At the r2SCAN+rVV10 level, GeI2 (P63mc) shows an energy above the convex hull of 0.0 meV atom⁻¹, an atomization energy per atom of 2.63 eV/atom, a D_calc of 5.08 g/cm^3 and a ΔHf (incl. SOC) of -0.295 eV/atom. Experimentally, GeI2 (P-3m1) has a cohesive energy of 2.31 eV per atom (heats of formation) and a formation enthalpy of -77.83 kJ/mol (powder, 298 K, solution calorimetry).
According to r2SCAN, Sc₆PtZn₅ (Cmmm) has a bulk modulus K of 91 GPa.